| Formula | Space group | Case | Method | Remark | Calculated band gap [eV] | measured |
|---|---|---|---|---|---|---|
| ordered In₀.₂₅Ga₀.₂₅Al₀.₅N | I-4 | - | HSE06@PBE | - | 3.10 | - |
| hexagonal La2O3 | P-3m1 | - | rSCAN | - | 4.22 | band gap = 6.0 eV |
| Sn₂GeSe₆ | C2/m | 2D slab, 1 layer thick | PBE+D3 | - | 0.38 | - |
| tungsten disulfide | P6₃/mmc | 2D slab, 3-layer | PBE0@PBE | - | 2.29 | WS2 (monolayer, P63/mmc): optical gap = 1.96 eV (monolayer, 300 K, photoluminescence) |
| bismuth oxyselenide | I4/mmm | (101) surface, 3.7 Å thick film | HSEsol | - | 2.36 | - |
| alpha-MgH2 | P42/mnm | (100) surface, 6.8 Å film | HSE06@PBE | - | 4.32 | - |
| wurtzite cadmium selenide | - | (10-10) surface, 11.1 Å thick film | rVV10 | - | 1.03 | bulk CdSe (P63mc): band gap = 1.8 eV (295 K) |
| Sr₂PdO₃ | Immm | - | HSE06@PBE | - | 1.90 | - |
| InSc2N3 | Immm | - | WC | - | 1.08 | - |
| wurtzite AlN | P63mc | (10-10) surface, 8.1 Å film | PBE+D2 | - | 2.56 | bulk AlN (2H, P63mc): band gap = 6.2 eV (300 K) |
| Sr₂TiSnO₆ | Fm-3m | - | r²SCAN | - | 3.48 | - |
| InVC₂ | R3m | (11-20) surface, 8.5 Å thick film | HSEsol | - | 0.83 | - |
| 2H-tungsten ditelluride | - | 2D slab, 3-layer | PBE+rVV10L | - | 0.93 | WTe2 (1T', 6-layer polytype): band gap = 0.06 eV (quantum spin Hall monolayer on bilayer graphene/6H-SiC, scanning tunneling spectroscopy) |
| Ga₂AlAs₃ | P3m1 | - | GGA-PBEsol | - | 0.70 | - |
| ordered In₀.₅Al₀.₅Sb | P3m1 | - | DFT-LDA | doubtful: the gap is so narrow that the bands may be crossed or inverted | 0.12 | - |
| ordered Ta₀.₅Nb₀.₅As | Imm2 | (010) surface, 3.4 Å thick film | HSE | - | 0.30 | - |
| BaFeCoAs₂ | I-4m2 | (100) surface, 7.8 Å thick film | GGA-PBE | doubtful | 0.00 | - |
| PbSiC₂ | R3m | (11-20) surface, 10.2 Å thick film | PBE+D3 | - | 0.00 | - |
| GeSiO4 | P21 | (001) surface, 21.1 Å film | HSE06@PBE | - | 4.79 | - |
| In₄AlGaAs₆ | Cm | - | HSEsol | - | 0.70 | - |
| ordered InSe₀.₅S₀.₅ | R3m | 2D slab, 3-layer | HSE06@PBE | - | 1.54 | - |
| InAl₂Sb₃ | P3m1 | (11-20) surface, 4.4 Å thick film | r²SCAN | - | 1.65 | - |
| tetradymite-type Bi₂Se₂Te | - | 2D slab, 1 layer thick | RPBE+D3 | - | 1.19 | bulk Bi2Se2Te (alloy, R-3m): band gap = 0.25 eV (ARPES at 10-80 K) |
| TiSi | - | (010) film, about 7 Å thick, with Al for the outermost Si | HSE03 | - | 0.00 | - |